Formula, Space group, System, Functional, Calculated band gap [eV], experiment
4H-SiC, -, (0001)-plane biaxial strain: +4.5%, DFT (PBE), 1.82, "unstrained SiC (4H polytype, P63mc): band gap 3.26 eV"
CsO, Immm, -, HSE06@PBE, 3.23, -
Ga2TeSe, P-6m2, "-3% uniaxial strain along [1-100], other dimensions held", HSE06@PBE, 0.98, "GaTe0.5Se0.5 (alloy, monoclinic, C2/m): band gap 1.8 eV (nanostructure, photoluminescence)"
AuNa2, I4/mcm, -, DFT (LDA), 0.00, -
ReVS2Te2, P-6m2, "+1.5% biaxial strain in (0001), no Poisson relaxation", r2SCAN+rVV10, 0.00, -
RhVHf2, P4/mmm, -, DFT (r2SCAN), 0.00, -
Ti8CN7, Cmmm, "+3% biaxial strain in (001), no Poisson relaxation", DFT (PBE), 0.00, -
TiSi2O6, C222, at a pressure of 3 GPa, B3LYP, 6.34, -
Mg2GeSiO6, R3, -, GW (G₀W₀@PBE), 7.19, -
HgRb4P2, R-3m, -, PBE0@PBE, 2.10, -
Ta2SrPbO6, P4/mmm, (110)-plane biaxial strain: +1.5%, DFT (r2SCAN), 0.00, -
CuAu-ordered GaP0.5As0.5, -, -, GW (G₀W₀@LDA), 1.60, "GaP0.5As0.5 (alloy, F-43m): band gap 2.0 eV (300 K)"
WFe4TeO12, Cmmm, -, RPBE, 0.00, -
SnMo3S5Se3, P3m1, "ε_[11-20] = -3%, uniaxial", DFT (LDA), 0.00, -
ordered Hf0.25Zr0.75O2, P-4m2, (100)-plane biaxial strain: +0.75%, GW (G₀W₀@PBEsol), 5.76, -
CsKH6SnO6, R3, -, HSE06@PBE, 5.44, -